Simulation summary

- Nb<sub>2</sub>Se (space group #129), +2% (001) biaxial strain: GFN1-xTB (tight binding) (remark: doubtful: it relaxed to a cell whose proportions differ from the given one's by over 8%) mean atomic volume 17.8 Å³/atom; vs expt.: unstrained Nb2Se (C2/m): volume 18.51 Å³/atom (diffraction)
- Sr<sub>2</sub>UZnO<sub>6</sub> (space group #225): PBEsol ρ 6.898 g/cc, average nearest-neighbor distance 2.220 Å, lattice parameter a 8.210 Å, mean Zn-site bond distance (CN = 6) 2.048 Å
- Cu<sub>4</sub>FeSi<sub>2</sub>S<sub>7</sub> (space group #5): PBEsol+DMFT (remark: not the ground state) largest long-lived d-shell local moment in the paramagnetic state 3.816 μB, maximum equal-time d-shell moment 3.848 μB
- CaCuFeP<sub>2</sub> (space group #119): HSE06 (remark: not the ground state) magnetic moment per atom 0.53 μB per atom
- Ti<sub>3</sub>MoCu<sub>3</sub> (space group #160): r²SCAN lattice parameter a 2.781 Å, c-axis length 46.12 Å, ρ 6.941 g/cc, average nearest-neighbor distance 2.637 Å
- Co<sub>2</sub>CuAl<sub>3</sub> (space group #123), +1.5% (100) biaxial strain: AM05 mean atomic volume 12.0 Å³/atom
- In<sub>2</sub>Al<sub>2</sub>B<sub>3</sub>N<sub>7</sub> (space group #44): PBEsol G<sub>H</sub> 123.8 GPa, Young's modulus (Voigt–Reuss–Hill average) 314.9 GPa, Poisson's ratio from the Hill-averaged bulk and shear moduli 0.272, polycrystalline P-wave velocity 8.711 km/s, polycrystalline transverse sound velocity 4.879 km/s
- CH<sub>3</sub>SiNO (space group #62), in the CH<sub>3</sub>GeNO lattice: r2SCANh+SOC calculated minimum vertical band gap 7.057 eV
- TiV<sub>3</sub>S<sub>5</sub>Te<sub>3</sub> (space group #156): HSE06+D3(BJ) maximum local spin moment 1.357 μB
- TaMoN (space group P4/nmm), at 3 GPa: rev-vdW-DF2 density of states within about 0.2 eV of the Fermi energy 0.267 states/eV per atom
- In<sub>2</sub>SnF<sub>4</sub> (space group #139): evGW0@r2SCAN calculated band-gap energy 1.99 eV
- K<sub>2</sub>LiScBr<sub>6</sub> (space group #127): r²SCAN electron band mass 1.08 mₑ
- AsF<sub>3</sub> (space group #194): HSE06+BSE median energy of optical transitions 5.968 eV
- Ta<sub>5</sub>Nb<sub>2</sub> (space group #139), -3% (001) biaxial strain: r²SCAN E<sub>strained</sub> − E<sub>unstrained</sub> 28.87 meV per atom, ⟨σ<sub>∥</sub>⟩ (tension positive) -8.188 GPa
- Zr2Ni4GaSb (space group P-3m1), +1% uniaxial strain along [1-100]: r²SCAN density of states within about 0.2 eV of the Fermi energy 0.510 states/eV per atom, E<sub>strained</sub> − E<sub>unstrained</sub> 0.916 meV per atom, uniaxial stress (+ tensile, − compressive) 1.932 GPa
- Fe<sub>3</sub>Zn (space group #71): WC density of states within about 0.2 eV of the Fermi energy 0.772 states/eV per atom, avg. Fermi velocity v<sub>F</sub> 2.676 10⁵ m/s, near-E<sub>F</sub> spin polarization 2.31 %, maximum local spin moment 2.241 μB